crystal	symmetry	case	observed	method	volume [Å³/atom]
SnHgS₂	P3m1, #156	-	-	DFT-PBEsol	26.4
NbRh₂Zn	I4/mmm, #139	-	-	DFT-r2SCAN	14.6
Ba₃HfZrTiO₉	P3m1, #156	+2% biaxial strain in the (0001) plane	-	PET-OMat-S+D3(BJ) (machine-learned potential)	14.5
MgZn₂Sb₂	P3̄m1, #164	-	-	DFT-r2SCAN	23.4
Ba₂Ag₂SeTeCl₂	P4mm, #99	-	-	PET-MAD-S 1.6+D3(BJ) (machine-learned potential)	27.4
ordered Cd₀.₇₅Hg₀.₂₅S₀.₅Te₀.₅	P3m1, #156	+1% uniaxial strain along [0001]	-	HSEsol	29.3
BaMg₃O₄	Cmmm, #65	-	-	rigid-ion Morse (force field)	12.3
CaTa₂O₆	P4/mmm, #123	-	CaTa2O6 (Pnma): volume 12.41 Å³/atom (diffraction)	SevenNet-l3i5 (machine-learned potential)	13.8
Lu₃ScB₈	P6/mmm, #191	+2% biaxial strain in the (11-20) plane	-	OFR2	11.2
BN	F4̄3m, #216	-1.2% uniaxial strain along [001]	unstrained BN (F-43m): volume 5.91 Å³/atom (diffraction)	PET-MAD-S 1.6 (machine-learned potential)	5.8
Ti₄Ru	I4/m, #87	-	-	DFT-r2SCAN	16.0
Hf4GaPb	I422	-	-	DFT-r2SCAN	21.3
ordered InSbSe₀.₅S₀.₅Te₂	P2/m, #10	-	-	DFT (LDA)	28.0
Sc₆Bi₂PS₃	C2/m, #12	-	-	PET-OMAD-S (machine-learned potential)	20.1
SrPt₂Au₃	P6/mmm, #191	-	-	BEEF-vdW	21.4
La₂Rh	Fm3̄m, #225	-	-	DFT-HSE06	29.7
Sn2CGe	P3m1	-	-	r2SCAN+SOC	22.0
Mg₂Y₃In	P3̄m1, #164	-	-	DFT-PBEsol	26.0
NbTiMo2	F-43m	-	-	LAK	17.1
WRu2Ir	Cmcm	-	-	MACE-MPA-0 (machine-learned potential)	14.6
LiCuGa2S4	I-4	-	-	HSEsol	18.8
Ga₂SiO₅	Cmcm, #63	-	-	HISS	9.8
Cu2O	Pn-3m	+2.25% uniaxial strain along [111]	unstrained Cu2O (Pn-3m): volume 12.97 Å³/atom (diffraction)	N12	12.8
MgPrZn	P6̄2m, #189	-	-	PET-OMat-S (machine-learned potential)	24.8
ordered Hf₀.₅Zr₀.₅SnAs	P4mm, #99	-	-	optB88-vdW	22.3
Rb2H4SeSI2	Pmm2	-	-	r2SCAN+D3(BJ)-ATM	32.2
TeSeO₄	Pmc2₁, #26	-	TeSeO4 (P1): volume 15.14 Å³/atom (diffraction)	HSE06+D3(BJ)	14.5
TiMo₃Si₂C₆	P3m1, #156	-1.5% uniaxial strain along [0001]	-	DFT-HSE06	11.7
HfMoGaC	P-3m1	-	-	PET-OMAD-S (machine-learned potential)	14.4
ordered AlAs₀.₄Sb₀.₆	I4̄m2, #119	-2% biaxial strain in the (001) plane	-	DFT-PBEsol	26.1
LiFeF₄	Cmmm, #65	+1.6% uniaxial strain along [100]	-	DFT-r2SCAN	10.9
ordered AlAs₀.₂Sb₀.₈	R3m, #160	at 1 GPa	-	PET-MAD-S 1.6 (machine-learned potential)	27.7